DFT results

[r²SCAN+D3(BJ)-ATM] Cu₂ZnSnS₄ (I4̄), Au substituting for Sn (AuSn), substitution level 1/4: computed largest Eg near the Fermi energy = 0.297 eV, computed energy separation between the highest filled and lowest empty states = 0.000 eV
[DD-r²SCANH] ordered AlP₀.₆As₀.₄ (C2): computed largest Eg near the Fermi energy = 2.451 eV, computed energy separation between the highest filled and lowest empty states = 2.451 eV
[HSE06 hybrid DFT] AgIn₂Te₃I (Cm): computed largest Eg near the Fermi energy = 1.315 eV, computed energy separation between the highest filled and lowest empty states = 1.315 eV
[HSE06 hybrid DFT] Y6ScAlN8 (P2/m): computed largest Eg near the Fermi energy = 1.135 eV, computed energy separation between the highest filled and lowest empty states = 1.135 eV
[DFT (PBEsol)] Cd₅B₃O₉F (Cm), neutral Cd vacancy (VCd) (next to 6 O), simulation box of 36 atoms: computed largest Eg near the Fermi energy = 1.972 eV, computed energy separation between the highest filled and lowest empty states = 0.000 eV
[HSE06 hybrid DFT] Na₂AcBiSe₄ (P2/m), neutral O at an interstitial site (Oᵢ), simulation box of 32 atoms: computed largest Eg near the Fermi energy = 2.030 eV, computed energy separation between the highest filled and lowest empty states = 2.030 eV
[SOGGA11-X] LaBiAl₂O₆ (R3), Sn substituting for Bi (SnBi), substitution level 1/4 (remark: doubtful): computed largest Eg near the Fermi energy = 2.935 eV
[evGW@r²SCAN] In7Te10 (R32): computed largest Eg near the Fermi energy = 2.171 eV, computed energy separation between the highest filled and lowest empty states = 2.171 eV
[HSEsol] Mg₃BN₃ (P4/mmm): computed largest Eg near the Fermi energy = 1.105 eV, computed energy separation between the highest filled and lowest empty states = 1.105 eV
[DFT (PBEsol)] 2H-LiTaS₂: computed largest Eg near the Fermi energy = 0.691 eV, computed energy separation between the highest filled and lowest empty states = 0.691 eV
[optB88-vdW] Sn2TiO4 (P42/mbc): computed largest Eg near the Fermi energy = 1.331 eV, computed energy separation between the highest filled and lowest empty states = 1.331 eV; vs experiment: band gap = 1.5 eV (powder, surface photovoltage spectroscopy)
[GW (G0W0@HSE06)] KN2O2SF5 (P21/m): computed largest Eg near the Fermi energy = 8.175 eV, computed energy separation between the highest filled and lowest empty states = 8.175 eV